Q: What does hybrid DFT (HSE06) give for germanium(IV) selenide (GeSe<sub>2</sub>) (space group I-42d) (-0.5% isotropic strain within the (110) plane)?
A: The cell volume per atom is 28.5 Å3/atom.

Q: What does r2SCAN0 give for Zn<sub>3</sub>Mg<sub>3</sub>S<sub>4</sub>Se<sub>2</sub> (space group P3m1)?
A: The calculated minimum direct energy gap is 4.200 eV.

Task: estimate the DFT (r2SCAN) result for RbTe (space group P-62m).
Answer: m<sub>e</sub>* 0.30 m₀

Task: estimate the PBEsol+SOC result for Rh<sub>4</sub>Cr (space group I4/m) (remark: doubtful: the run may have ended in a false, metastable or unconverged electronic or spin state).
Answer: magnetic moment 0.00 μ_B/atom

Q: What does PBEsol+DMFT give for RhLaCd<sub>2</sub> (space group Cmcm) (+2% [010] uniaxial strain)?
A: The largest screened d-shell local moment in the paramagnetic phase is 0.039 Bohr magnetons, the largest instantaneous d-shell magnetic moment is 1.089 Bohr magnetons and the mass enhancement m*/m is 1.036.

Q: What does hybrid DFT (HSE06) give for cadmium niobate (Cd<sub>2</sub>Nb<sub>2</sub>O<sub>7</sub>) (space group C2/m)?
A: The enthalpy of formation is -2.25 eV/atom.

Q: What does DFT (PBEsol) give for V6MoFe (space group P4/mmm) (+0.8% biaxial strain in the (001) plane)?
A: The cell volume per atom is 12.9 Å3/atom.

Q: What does DFT (r2SCAN) give for ordered Hf<sub>0.5</sub>Ti<sub>0.5</sub>GeO<sub>4</sub> (space group C2/m)?
A: The enthalpy of formation is -2.70 eV/atom.

Q: What does PET-OMAD-S (machine-learned potential) give for Al<sub>3</sub>ReZr<sub>3</sub>Si<sub>2</sub> (space group P-62m) (+3% [0001] uniaxial strain)?
A: The cell volume per atom is 17.1 Å3/atom.

Task: estimate the optPBE-vdW result for MoCuSe<sub>4</sub> (space group P1) (ordered P1 structure with 67% unlike-atom pairs) (remark: doubtful: it includes the strain energy of another functional's geometry).
Answer: enthalpy of formation -0.12 eV/atom

Q: What does DFT (PBEsol) give for Zn<sub>6</sub>AgCuMg (space group Cm) (+1.5% isotropic strain within the (010) plane)?
A: The cell volume per atom is 14.5 Å3/atom.

Task: estimate the revTPSS result for KBa2O6Br (space group R-3).
Answer: lowest photon energy hν with α ≥ 10 μm⁻¹ 3.842 eV, optical reflectance for 589 nm light 12.04 %, optical constant n at 589 nm 2.062, absorption index k at 589 nm 0.000, optical constant n at 193 nm 2.492 and absorption index k at 193 nm 0.437

Task: estimate the CHGNet 0.3.0+D3(BJ) (machine-learned potential) result for iodine(III) chloride (ICl<sub>3</sub>) (space group P-1) (at p = 1 GPa).
Answer: cell volume per atom 26.6 Å3/atom
Experiment gives ICl3 (P-1) at ambient pressure a volume of 29.24 Å³/atom (123 K, diffraction).

Task: estimate the DFT (PBEsol) result for Cu<sub>2</sub>SrO<sub>2</sub> (space group I4<sub>1</sub>/amd).
Answer: lowest optical-branch frequency at the BZ center (negative for an imaginary mode) 51.96 1/cm, direction-averaged optical dielectric constant 6.201 and n<sub>avg</sub> (long-wavelength limit, mean over directions) 2.490

Task: estimate the HSE12s result for ordered Hf<sub>0.5</sub>Zr<sub>0.5</sub>SSe (space group Cm).
Answer: calculated minimum direct energy gap 1.361 eV

Task: estimate the DFT (r2SCAN) result for Nb2V3Fe (space group R-3m) (+0.8% biaxial strain in the (0001) plane).
Answer: cell volume per atom 14.6 Å3/atom